| Formula | Symmetry | Method | Result | expt. |
|---|---|---|---|---|
| CaY2Ni9 | R3m, #160 | r²SCAN | occupation n_4d per Y atom 2.3; centroid of the occupied Y 4d PDOS (EF = 0) -2.66 eV; occupation n_3d per Ni atom 8.9; centroid of the occupied Ni 3d PDOS (EF = 0) -1.93 eV | - |
| LiAcO(TeO3) | P21/m, #11 | r2SCAN shifted to the HSE06 gap | refractive index in the long-wavelength limit 1.99; high-frequency dielectric constant 3.94; refractive index at 589 nm 2.04; birefringence Δn at long wavelengths 0.160; birefringence at 589 nm 0.185; Abbe number (νd) 26 | - |
| W3Se2S4 | P-6m2, #187 | r2SCAN+rVV10 | calculated aV (lowest direct gap) -1.74 eV; bulk modulus (K) 36.0 GPa | - |
| BiCr2WO8 | Cmmm, #65 | r2SCAN+U | volume per atom 11.4 Å³ per atom | - |
| Ni4IrPd3 | I4/mmm | r²SCAN | real part of the dielectric constant at a wavelength of 633 nm -18; imaginary part of the dielectric constant at a wavelength of 633 nm 22 | - |
| Mn2Fe3 | P4/mmm, #123 | r²SCAN | volume per atom 12.8 Å³ per atom | - |
| zeolite SSZ-24 (SiO2) | P6/mcc, #192 | r²SCAN | volume per atom 19.6 Å³ per atom | SiO2 (P3221): volume 12.55 Å³/atom (diffraction) |
| VNiGe | P63/mmc | r²SCAN | average vanadium spin moment with its induced spin polarisation included 2 μB | - |